| compound | theory | calculated widest band gap in the vicinity of the Fermi level [eV] | calculated energy gap between occupied and unoccupied states [eV] | experiment |
|---|---|---|---|---|
| stibiocolumbite (SbNbO₄) | DFT-r2SCAN | 2.991 | 2.991 | band gap 3.1 eV (powder, diffuse reflectance) |